Computed values

DFT-HSE06 predicts that La3NBr6 [Pbca] has a calculated direct band gap of 4.30 eV and a calculated Eg^SOC of 4.26 eV. DFT-HSE06 predicts that KSbTeSe [P3m1, No. 156] has a calculated direct band gap of 1.79 eV, a calculated Eg^SOC of 1.07 eV and a calculated minimum direct band gap with spin-orbit coupling of 1.59 eV. DFT-HSE06 predicts that GaAlSe3 [Cc] has a calculated direct band gap of 2.51 eV and a calculated Eg^SOC of 2.47 eV. DFT-HSE06 gives BiTb₂K₃Te₆ [C2/m, No. 12] (remark: 4f levels left out) a calculated direct band gap of 2.93 eV. DFT-HSE06 predicts that Na2LiNiCl6 [P1] has a calculated direct band gap of 1.28 eV. DFT-HSE06 gives Zr₂MnNaF₁₁ [C2/m, No. 12] a calculated direct band gap of 5.58 eV. DFT-HSE06 predicts that LiTlN₂O₆ [C2/c, No. 15] has a calculated direct band gap of 4.72 eV, a calculated Eg^SOC of 4.60 eV and a calculated minimum direct band gap with spin-orbit coupling of 4.60 eV. When Ba3GeO (Pnma) is measured, the optical gap is 0.58 eV (at an unstated temperature, by diffuse reflectance, on a polycrystal). GW (G₀W₀@r²SCAN) gives inverse perovskite Ba₃GeO [Pnma, No. 62] a calculated direct band gap of 0.71 eV, a Z factor at the valence band edge of 0.72, a QP renormalization factor Z_CBM of 0.73, a calculated Eg^SOC of 0.69 eV and a calculated minimum direct band gap with spin-orbit coupling of 0.69 eV.